First-principles data

formula  symmetry  system  measured  method  remark  volume [Å³ per atom]
InB5As6  Amm2  -  -  DFT-LDA  -  19.1
monoclinic ordered AlP0.5As0.5  No. 6  +1.6% uniaxial strain along [010]  -  GGA-PBE  -  22.3
rhombohedral MoV3O6  No. 146  -1.2% uniaxial strain along [0001]  -  PET-OMat-S (machine-learned potential)  doubtful: it relaxed to a cell whose proportions differ from the given one's by over 8%  11.1
monoclinic ordered Ge0.5Si2.5N4  No. 6  +0.8% uniaxial strain along [100]  -  GGA-PBE  -  11.0
tetragonal Ag4FCl3  No. 123  -1% biaxial strain in the (110) plane  -  GGA-PBEsol  -  18.7
NbMoReWS8  Pmm2  -  -  r2SCAN+D3(BJ)  -  17.9
CoAgAl2  P4/mmm  -  -  PET-OMat-S (machine-learned potential)  -  14.1
rhombohedral ordered Ge0.75Sn0.25  No. 160  -  -  SevenNet-0 (machine-learned potential)  -  26.9
monoclinic Ti3NbO8  No. 12  -  -  MACE-MPA-0 (machine-learned potential)  -  11.2
layered perovskite strontium orthotitanate  -  -  volume 13.58 Å³/atom (diffraction)  PW91  -  13.9
tetragonal TaSbS5  No. 107  -  -  MACE-MPA-0 (machine-learned potential)  -  35.5
orthorhombic Ru3Sr2BaO9  No. 65  -  -  MACE-MPA-0 (machine-learned potential)  -  12.9
rhombohedral ordered In0.75Al0.25Sb  No. 160  -  -  GGA-PBE  -  35.2
trigonal SnZrS3Se  No. 156  +0.75% biaxial strain in the (0001) plane  -  r2SCAN+D3(BJ)  -  23.9
tetragonal Mg2CaLi  No. 123  +1.2% biaxial strain in the (001) plane  -  GGA-PBE  -  26.3
rhombohedral Pb2BiLiO6  No. 146  -  -  PET-MAD-S 1.6 (machine-learned potential)  -  14.0
tetragonal ordered Sr0.5Ca0.5RuO3  No. 121  -  -  r²SCAN  -  11.8
orthorhombic Ti2ZrBa3O9  No. 25  +2.4% biaxial strain in the (001) plane  -  SevenNet-0 (machine-learned potential)  -  14.6
hexagonal CuCNS  No. 186  -  CuCNS (Pbca): volume 16.53 Å³/atom (diffraction)  r²SCAN  -  16.9
tetragonal ZnCu2Ni  No. 123  at 6 GPa  ZnCu2Ni (P4/mmm) at ambient pressure: volume 12.01 Å³/atom (diffraction)  optB88-vdW  -  11.4
eta2-AlCu  C2/m  +2.4% uniaxial strain along [001]  unstrained AlCu (C2/m): volume 14.03 Å³/atom (diffraction)  PET-MAD-S 1.6 (machine-learned potential)  -  13.9
trigonal W3Ti3Nb2N8  No. 156  -  -  r²SCAN  -  10.2
α-quartz silica  -  -1% biaxial strain in the (0001) plane  unstrained SiO2 (P3221): volume 12.56 Å³/atom (298 K, diffraction)  GGA-PBEsol  -  12.6
L10 FeNi  -  +2% biaxial strain in the (001) plane  unstrained FeNi (P4/mmm): volume 11.49 Å³/atom (diffraction)  GGA-PBEsol  -  11.0